DFT results

Formula  Space group  Case  Method  Remark  Calculated lowest direct bandgap [eV]  experiment
HfSnO4  P-3m1  -  GW (G₀W₀@PBE)  -  3.866  -
ScAl3N4  P3m1  -  GW (G₀W₀@PBEsol)  -  4.453  -
h-BN  -  uniaxial strain ε = +0.75% along [1-100]  PBE0@PBE  -  5.562  BN (hexagonal (layered), P63/mmc): smallest direct gap 6.42 eV (film, 300 K, photocurrent excitation spectroscopy)
ZnO  -  shear strain of +3% between the [11-20] and [0001] directions  HSE06@PBE  -  2.640  unstrained ZnO (wurtzite, P63mc): band gap 3.37 eV
KTaF6  P4_2/mcm  -  DFT (PBE)  -  6.458  -
MoS2  -  sheet  revPBE  -  1.630  -
cubic CaF2  -  ε_biax = +2% in the (001) plane, all other strains zero  PBE0@PBE  -  10.24  unstrained CaF2 (fluorite, Fm-3m): smallest direct gap 11.7 eV (single crystal, Γ15-Γ1 interband transition, above exciton peak, reflection spectra)
NaCl-type LiH  -  -3% (111) biaxial strain  DFT (PBEsol)  -  2.667  -
CdHgCl4  C2/m  -  HSE06@PBE  -  3.848  -
BeZnS2  P3m1  -  hybrid DFT (HSE06)  -  4.229  -
K4CuAgP2  C2/m  +1.5% (100) biaxial strain  hybrid DFT (HSE06)  -  1.832  -
tetragonal HfO2  -  -  RPBE  -  4.947  HfO2 (phase not stated): smallest direct gap 5.9 eV
HgIn2S4  P-42m  -  HSEsol  -  1.825  HgIn2S4 (Fd-3m): smallest direct gap 1.75 eV (optical reflection)
ordered Sc0.5Ga0.5N  R-3m  uniaxial strain ε = -1.5% along [11-20]  DFT (PBEsol)  -  2.733  -
defect chalcopyrite CdGa2Te4  I-4  +1% (100) biaxial strain  HSE06@PBE  -  1.784  -
ordered In0.5Ga0.5P0.5As0.5  P3m1  -2.4% (0001) biaxial strain  hybrid DFT (HSE06)  -  0.743  -
Ca3MgF8  Cmmm  -3% biaxial strain in the (010) plane  HSE06@PBE  -  8.986  -
AuCuBr2  P3m1  -  PBEsol0  -  1.385  -
Se5S  P1  +2% uniaxial strain along [001]  HSE06@PBE  -  1.979  -
thortveitite-type In2Si2O7  -  -  AM05  -  2.646  -
ordered Hg0.25Zn0.75S  P3m1  -  SCAN  -  1.280  -
GeBiSbTe4  R3m  ε_biax = +2% in the (0001) plane, all other strains zero  hybrid DFT (HSE06)  doubtful: the step to a band edge, which was taken from another method's bands, may not hold here  0.329  unstrained GeBiSbTe4 (trigonal, R-3m): band gap 0.2 eV
Al2AsNO8  P222  -  HSE06@PBE  -  4.863  -
Al2Te3  R3  -  HSE06@PBE  -  1.307  Al2Te3 (wurtzite, P63mc): optical gap 2.2 eV (300 K)